Q: What does PBEsol give for Cu2FeTi2 [I4/mmm] (remark: the magnetic order is undecided)?
A: The maximum magnetic moment on an individual atom is 0.74 μB, the magnetic polarization J is 0.05 T, the absolute value of the spin polarization at EF is 14 % and the energy gain of the FM state over the most stable alternative spin configuration is 1 meV per magnetic atom.

Task: estimate the r2SCAN result for VNiPd2 [P4/mmm].
Answer: net spin moment 0.00 μB per atom

Q: What does r2SCAN+rVV10 give for VSBr [Pmmn]?
A: The net spin moment is 0.67 μB per atom.

Task: estimate the PBE result for VP2O7 [P-1].
Answer: maximum magnetic moment on an individual atom 0.70 μB, magnetic polarization J 0.00 T and energy gain of the FM state over the most stable alternative spin configuration -11 meV per magnetic atom

Task: estimate the r2SCAN+U result for Co2Mg4GeO8 [P4/nmm].
Answer: maximum magnetic moment on an individual atom 2.59 μB, magnetic polarization J 0.00 T and energy gain of the FM state over the most stable alternative spin configuration -45 meV per magnetic atom

Q: What does r2SCAN+rVV10 give for Sn2InMnTe2 [P-3m1]?
A: The volume per atom is 33.9 Å3/atom.

Task: estimate the r2SCAN result for CuYbSi [P6_3/mmc].
Answer: volume per atom 18.7 Å3/atom
As measured, CuYbSi (P63/mmc) has a volume of 17.60 Å³/atom (diffraction).

Q: What does r2SCAN+U give for Mn2LiAsO6 [R3]?
A: The calculated bandgap is 1.78 eV.

Q: What does r2SCAN give for CsVO2Cl2 [Pnma]?
A: The net spin moment is 0.00 μB per atom.

Q: What does PBE give for ScFeCo [Cmcm]?
A: The calculated density is 6.31 g cm⁻³, the energy relative to competing phases is 10 meV/atom, the cohesive energy (E_coh) is 5.00 eV atom⁻¹ and the total density of states (TDOS) at EF is 0.91 per eV per atom.

Task: estimate the r2SCAN result for Zn18Ta5 [P4/mmm] (non-spin-polarized).
Answer: calculated density 10.04 g cm⁻³, cohesive energy (E_coh) 2.92 eV atom⁻¹ and total density of states (TDOS) at EF 0.256 per eV per atom

Task: estimate the r2SCAN result for Cs3Sb7 [P2_1/m].
Answer: calculated density 4.12 g cm⁻³, energy relative to competing phases 28 meV/atom and cohesive energy (E_coh) 2.37 eV atom⁻¹

Task: estimate the HSEsol result for Cs4Sb2I3Cl9 [P4/nmm].
Answer: volume per atom 35.6 Å3/atom

Q: What does r2SCAN give for Ni2BaF6 [Fm-3m]?
A: The volume per atom is 14.1 Å3/atom.

Q: What does a study of an altermagnet's splitting in HSE06 (with r2SCAN+U's k-mesh correction) give for Mn2PbOF4 [Imm2] (remark: from a coarse k-mesh)?
A: The average altermagnetic spin splitting (HSE06) is 0.033 eV.

Q: What does r2SCAN+rVV10 give for K4Sr3Bi3Se10 [C2/m]?
A: The net spin moment is 0.00 μB per atom.

Q: What does r2SCAN give for Pt4K2B [I4/mmm]?
A: The net spin moment is 0.00 μB per atom.

Q: What does r2SCAN give for TaCrSr2O6 [I4/m]?
A: The calculated bandgap is 2.18 eV.

Q: What does r2SCAN give for Ni2W3TiB4 [Pmm2]?
A: The volume per atom is 10.2 Å3/atom.

Q: What does r2SCAN+rVV10 give for Ti2TlSbO6 [R3]?
A: The net spin moment is 0.00 μB per atom.

Task: estimate the r2SCAN result for α-WB.
Answer: modulus of rigidity 220.8 GPa and Young's modulus E 550 GPa
In experiments on WB (β, orthorhombic Bf CrB-type, Cmcm), the Young's modulus is 608 GPa.

Task: estimate the r2SCAN+U+V (U and V by linear response) result for MnAgF3 [I4/mcm] (element: Mn).
Answer: largest magnetic moment on any atom calculated with r2SCAN+U+V 4.23 μB

Q: What does r2SCANh give for NbCuK2Se4 [Fddd]?
A: The volume per atom is 29.5 Å3/atom.

Q: What does r2SCAN+rVV10 give for PdNi2Br6 [C2/m]?
A: The maximum magnetic moment on an individual atom is 1.54 μB, the magnetic polarization J is 0.00 T and the energy gain of the FM state over the most stable alternative spin configuration is -9 meV per magnetic atom.